| Crystal | Space group | Case | Theory | Remark | Result | measured |
|---|---|---|---|---|---|---|
| Cd1 Mg1 Te2 | P-4m2, #115 | - | PBEsol | - | volume per atom 33.8 Å^3/atom | - |
| Ag2HgSiTe4 | Pmn21 | - | r2SCAN | - | lowest ω_opt(Γ) (< 0 if imaginary) 16.06 1/cm | - |
| GeSiO4 | Cmmm | - | HSE06+BSE | - | refractive index at λ = 589 nm from the Bethe–Salpeter equation 1.881 | - |
| In1 O2 V1 | R-3m, #166 | - | rMS-RPBEl | doubtful: the cells may be in different spin or electronic states, so their differences needn't come from the stated change | volume per atom 13.5 Å^3/atom | - |
| As3 Ga2 In2 Sb1 | P3m1, #156 | - | r²SCAN50 | doubtful | computed band-gap energy 1.54 eV | - |
| Cl2 I4 Rb2 Zr1 | C2/m, #12 | +1.5% biaxial strain in the (001) plane, other dimensions held | HSE06 | without LO-TO splitting | maximum zone-center phonon frequency (no LO-TO splitting) 306 1/cm | - |
| Mg4 S1 Se3 | Pm-3m, #221 | +1.6% uniaxial strain along [110] | PBEsol | - | energy relative to the unstrained structure 1.679 meV/atom; uniaxial tensile stress (negative in compression) 1.732 GPa | - |
| N1 Pd1 Zr2 | R-3m, #166 | - | r2SCAN | - | calculated density 7.971 g/cm^3; average distance from each atom to its closest neighbor 2.422 Å; a-axis lattice constant 3.223 Å; unit-cell parameter c 21.04 Å; average distance from the Zr site to its 3 nearest neighbors 2.264 Å | - |
| Sb3As | R-3m | - | HSE06 | - | formation enthalpy 0.02 eV per atom | - |
| low cristobalite (SiO2) | - | +1% biaxial strain in the (001) plane, other dimensions held | MACE-MPA-0 (machine-learned potential) | - | energy relative to the unstrained structure 0.606 meV/atom; mean biaxial stress (tension positive) 0.640 GPa | - |
| KSr2O6I | R-3 | +0.75% biaxial strain in the (11-20) plane | HSE06 | - | computed band-gap energy 4.63 eV | - |
| Ag1 Sr1 | R-3m, #166 | - | r²SCAN+SOC | - | volume per atom 36.7 Å^3/atom | Ag1 Sr1 (Pnma): volume 31.59 Å³/atom (diffraction) |
| As2 Ga1 In3 P2 | Pmm2, #25 | - | PBEsol | - | volume per atom 25.3 Å^3/atom | - |
| Al5 Nb1 | P6322, #182 | - | PBEsol | - | formation enthalpy -0.21 eV per atom | - |
| Mo1 Se1 Te1 | Cm, #8 | - | r²SCAN+SOC | doubtful | electron effective mass m* 0.65 m_e | - |
| GaP | Pa-3 | - | PBEsol | - | formation enthalpy -0.27 eV per atom | GaP (F-43m): formation enthalpy -103.2 kJ/mol (298 K, tin solution calorimetry) |